First-principles data

compound  space group  case  theory  remark  result  experiment
ordered In0.5Al0.5Sb  P3m1  biaxial ε_∥ = +1%, (0001) plane  r2SCAN  -  lowest optical phonon at the zone centre (negative if imaginary) 40.41 cm⁻¹  -
CsCl-type RuZr  -  -  PBEsol  without LO-TO splitting  highest zone-center phonon frequency 192 cm-1  -
AgGeNaS3  P21  -  r2SCAN  -  hole mass (harmonic mean over directions) 1.269 m_e  -
B1 FLi  -  -  GW (G0W0 from PBE)  -  calculated band gap 13.29 eV  band gap = 13.6 eV (direct)
I3S2SbSn2  Cmcm  biaxial ε_∥ = +2%, (010) plane  rev-vdW-DF2  -  longest distance from S to its first shell of neighbours 2.871 Å; strain normal to the (010) plane -1.597 %  -
CCrNNb  P4/mmm  with the lattice vectors of TiNbCN  PBE  -  density of states within about 0.2 eV of the Fermi level 0.371 states/eV per atom; mean Fermi velocity 5.163 10⁵ m/s; spin polarisation near the Fermi level 3.68 %; largest spin moment on one atom 2.308 μB; Drude plasma energy (mean over directions) 5.411 eV; Drude plasma energy (in the basal plane) 5.449 eV  -
LuO6Sr2V  Fm-3m  -  PBE+U  -  net magnetic moment 0.00 μB/atom  -
rhombohedral BaO3Ti  -  -  HSE06  -  calculated band gap 3.75 eV  BaO3Ti (perovskite): band gap = 3.2 eV (approximate, undoped)
Na2S  P63/mmc  at 2 GPa  PBE  -  volume 19.4 Å³/atom  Na2S (Fm-3m) at ambient pressure: volume = 23.39 Å³/atom (diffraction)
ordered Hf0.25Zr0.5Ti0.25O2  P-4m2  -  PBEsol  doubtful  hole mass (harmonic mean over directions) 1.559 m_e  -
CoSi2TaZr  I-4m2  -  WC  -  net magnetic moment 0.33 μB/atom  -
NbVMoO8  Cm  -  r2SCAN  -  lattice constant a 20.01 Å; lattice constant b 3.729 Å; lattice constant c 3.962 Å; density 4.133 g/cm³; mean distance to the nearest neighbour 1.779 Å; β of the conventional cell 90.59 °  -
calcite CCaO3  R-3c  -  r²SCAN+rVV10  -  hole mass (harmonic mean over directions) 2.730 m_e  -
ordered GaAs0.25P0.75  Amm2  -  AM05  -  calculated band gap 1.11 eV  GaAs0.25P0.75 (alloy, F-43m): band gap = 2.12 eV (300 K, indirect, single-crystal epitaxial film, optical measurement)
Pb2TiHfO6  P4/mmm  -  vdW-DF-cx  doubtful: it includes the strain energy of another functional's geometry  formation energy -2.65 eV/atom  -
ordered W0.75Mo0.25Si2  C2/m  at p = 2 GPa  optB88-vdW  -  volume 13.7 Å³/atom  -
CGeLi4O6  C2  -  r2SCAN  -  mean distance from the Ge site to its 3 nearest neighbours 1.717 Å  -
Al8Cu4Lu  I4/mmm  biaxial ε_∥ = +1%, (001) plane  r2SCAN  -  strain normal to the (001) plane -0.454 %  -
HfO9Pb3SnZr  P3m1  -  r²SCAN+rVV10  doubtful: it includes the strain energy of another functional's geometry  formation energy -2.48 eV/atom  -
HfN6Zr5  P-6m2  -  PET-OMAD-S (machine-learned potential)  -  formation energy -1.93 eV/atom  -
Hf2CH  R-3m  -  PBEsol  -  formation energy -0.73 eV/atom  -
C3Sn2Ta3Ti2  P3m1  -  PBEsol  -  calculated band gap 0.00 eV  -
CaCdF4  P4/mmm  biaxial ε_∥ = +0.8%, (100) plane  MS2  -  mean electron effective mass 0.51 m_e  -
CaCl2  P42/mnm  at p = 1.5 GPa  WC  -  mean electron effective mass 0.87 m_e  -